C2H2N4O3 (P21/c): theory against experiment

Volume
- calculated, r2SCAN+rVV10: 9.81 Å³/atom
- expt.: 10.23 Å³/atom (100 K, diffraction)
- expt.: 10.39 Å³/atom (250 K, diffraction)